Computed values

K1 La1 O6 Ti2 (Imm2), point defect Ba$_\text{La}$, site fraction 1/4 by HISS (remark: doubtful: the cells may be in different spin or electronic states, so their differences needn't come from the stated change) -> calculated widest gap in the density of states around E$_F$ 3.944 eV
Cd1 Te3 Zn2 (Cmc2$_1$), point defect Cd$_\text{Zn}^{×}$, 36-atom simulation cell by HSE06 -> calculated widest gap in the density of states around E$_F$ 1.976 eV, calculated highest occupied to lowest unoccupied eigenvalue gap 1.976 eV
1T-SnSe2 (P-3m1), Hf substituting for Sn, 16.7% Hf by HSE06+D3 -> calculated widest gap in the density of states around E$_F$ 1.089 eV, calculated highest occupied to lowest unoccupied eigenvalue gap 1.089 eV [observed: undoped SnSe2 (trigonal, P-3m1): band gap 0.97 eV]
F1 Na1 O4 S1 Zn1 (C2/c) by LDA -> calculated widest gap in the density of states around E$_F$ 4.344 eV, calculated highest occupied to lowest unoccupied eigenvalue gap 4.344 eV
Pd2 S3 (Pmmn), point defect H$_\text{i}^{×}$, 30-atom simulation cell by HSE06+D3(BJ) -> calculated widest gap in the density of states around E$_F$ 0.919 eV, calculated highest occupied to lowest unoccupied eigenvalue gap 0.000 eV
Rb2TeO4 (I4/mmm), neutral Ar interstitial, 35-atom cell by HSE06 -> calculated widest gap in the density of states around E$_F$ 2.922 eV, calculated highest occupied to lowest unoccupied eigenvalue gap 2.922 eV
boron monoselenide (BSe), point defect B$_\text{Se}^{×}$ in a sheet, 36-atom simulation cell by LAK -> calculated widest gap in the density of states around E$_F$ 2.147 eV, calculated highest occupied to lowest unoccupied eigenvalue gap 0.000 eV
pyrite-type GeN$_2$, point defect F$_\text{N}$, site fraction 1/16 by r2SCAN -> calculated widest gap in the density of states around E$_F$ 2.588 eV, calculated highest occupied to lowest unoccupied eigenvalue gap 2.588 eV
juangodoyite Na$_2$CuC$_2$O$_6$ (P2$_1$/c), point defect Ag$_\text{Na}$, site fraction 1/8 by LDA -> calculated widest gap in the density of states around E$_F$ 2.082 eV, calculated highest occupied to lowest unoccupied eigenvalue gap 0.000 eV
Cd3Hg3S5Te (P3m1), neutral Cd vacancy (site 2 of 3), 36-atom cell by HSE06 -> calculated widest gap in the density of states around E$_F$ 0.484 eV
chalcopyrite zinc germanium diarsenide by r2SCAN+rVV10 -> calculated widest gap in the density of states around E$_F$ 0.669 eV, calculated highest occupied to lowest unoccupied eigenvalue gap 0.669 eV [observed: band gap 1.15 eV]
c-Zr3N4 (I-43d), Pb substituting for Zr, 1 in 12 by evGW0@r2SCAN -> calculated widest gap in the density of states around E$_F$ 0.594 eV, calculated highest occupied to lowest unoccupied eigenvalue gap 0.594 eV [observed: undoped Zr3N4 (cubic Th3P4 type, I-43d): band gap 1.6 eV (direct; spectroscopy combined with theory, soft X-ray spectroscopy)]
α-quartz GeO2 (P3121), Na substituting for Ge, 1 in 9 by PBEsol (remark: doubtful) -> calculated widest gap in the density of states around E$_F$ 1.996 eV [observed: undoped GeO2 (hexagonal, quartz type, P3121): band gap 6.6 eV]
In3Ga2Al3P8 (Pm), neutral P vacancy (site 4 of 8), 32-atom cell by LDA (remark: doubtful: the moment doesn't fit the electron count, so bands are partly filled on this k-mesh) -> calculated widest gap in the density of states around E$_F$ 0.303 eV, calculated highest occupied to lowest unoccupied eigenvalue gap 0.000 eV
trisilver arsenate (Ag$_3$AsO$_4$) (P-1) by HISS -> calculated widest gap in the density of states around E$_F$ 2.318 eV, calculated highest occupied to lowest unoccupied eigenvalue gap 2.318 eV [observed: Ag3AsO4 (P-43n): band gap 1.6 eV (powder)]
Ba1 Mo1 N4 Sr2 (Pmn2$_1$) by HSE06 -> calculated widest gap in the density of states around E$_F$ 3.184 eV, calculated highest occupied to lowest unoccupied eigenvalue gap 3.184 eV
La2 O9 W2 (P-1), point defect Ti$_\text{W}$ (5-fold site), site fraction 1/4 by HSE06 -> calculated widest gap in the density of states around E$_F$ 4.900 eV, calculated highest occupied to lowest unoccupied eigenvalue gap 4.900 eV
barium tungsten oxide (BaWO$_4$) (C2/c), point defect Cd$_\text{W}$, site fraction 1/4 by HSE06 (remark: doubtful) -> calculated widest gap in the density of states around E$_F$ 2.561 eV
Cd5 Se2 Te6 Zn3 (R3m) by HSE06 -> calculated widest gap in the density of states around E$_F$ 1.012 eV, calculated highest occupied to lowest unoccupied eigenvalue gap 1.012 eV
Ge3 Mg8 Si1 (Pm-3m), point defect Bi$_\text{Ge}$, site fraction 1/6 by HSE06 -> calculated widest gap in the density of states around E$_F$ 0.224 eV, calculated highest occupied to lowest unoccupied eigenvalue gap 0.000 eV
Al3 As7 Ga4 (R3), point defect Ga$_\text{As}^{×}$ (next to 2 Al and 2 Ga), 56-atom simulation cell by r2SCAN -> calculated widest gap in the density of states around E$_F$ 1.182 eV, calculated highest occupied to lowest unoccupied eigenvalue gap 0.000 eV
Pb4 S2 Se1 Te1 (C2), point defect Pb$_\text{i}^{×}$, 32-atom simulation cell by DD-RSH-CAM -> calculated widest gap in the density of states around E$_F$ 0.292 eV, calculated highest occupied to lowest unoccupied eigenvalue gap 0.292 eV
As1 I1 Ra2 (R-3m) by HSE06 -> calculated widest gap in the density of states around E$_F$ 1.945 eV, calculated highest occupied to lowest unoccupied eigenvalue gap 1.945 eV
F2 Ni1 S6 (C2/m) by HISS (remark: not the ground state) -> calculated widest gap in the density of states around E$_F$ 2.790 eV, calculated highest occupied to lowest unoccupied eigenvalue gap 2.790 eV, maximum local spin moment 1.779 μ_B
brownmillerite C2A, point defect P$_\text{O}$ (site 3 of 3), site fraction 1/20 by DD-PBE0 (remark: doubtful) -> calculated widest gap in the density of states around E$_F$ 2.959 eV
Sb2 Sn1 Te4 (R-3m), point defect Pb$_\text{Sn}$, site fraction 1/4 by r2SCANh -> calculated widest gap in the density of states around E$_F$ 0.699 eV, calculated highest occupied to lowest unoccupied eigenvalue gap 0.699 eV
zinc gallium sulfide (ZnGa$_2$S$_4$) (P-42m), point defect As$_\text{S}$, site fraction 1/16 by r2SCAN+rVV10 (remark: doubtful) -> calculated widest gap in the density of states around E$_F$ 0.988 eV
Fe3 Nb1 O14 Si2 Sr3 (P321), point defect In$_\text{Si}$, site fraction 1/6 by PBEsol (remark: not the ground state) -> calculated widest gap in the density of states around E$_F$ 0.344 eV, calculated highest occupied to lowest unoccupied eigenvalue gap 0.000 eV
Cu1 Ga1 Se3 Zn1 (Cm) by mBJ -> calculated widest gap in the density of states around E$_F$ 0.870 eV, calculated highest occupied to lowest unoccupied eigenvalue gap 0.870 eV
Mo3S5Te, P substituting for S (site 3 of 5) in a sheet, 1 in 15 by HSEsol -> calculated widest gap in the density of states around E$_F$ 1.214 eV, calculated highest occupied to lowest unoccupied eigenvalue gap 0.673 eV, total magnetic moment per cell 1 μ_B, maximum local spin moment 0.139 μ_B
Al1 Ga1 Mg3 N4 (Cc), point defect In$_\text{Al}$, site fraction 1/4 by HLE17 -> calculated widest gap in the density of states around E$_F$ 2.193 eV, calculated highest occupied to lowest unoccupied eigenvalue gap 2.193 eV
K2 Li1 Sb1 (Cmcm) by RS-DDH -> calculated widest gap in the density of states around E$_F$ 1.710 eV, calculated highest occupied to lowest unoccupied eigenvalue gap 1.710 eV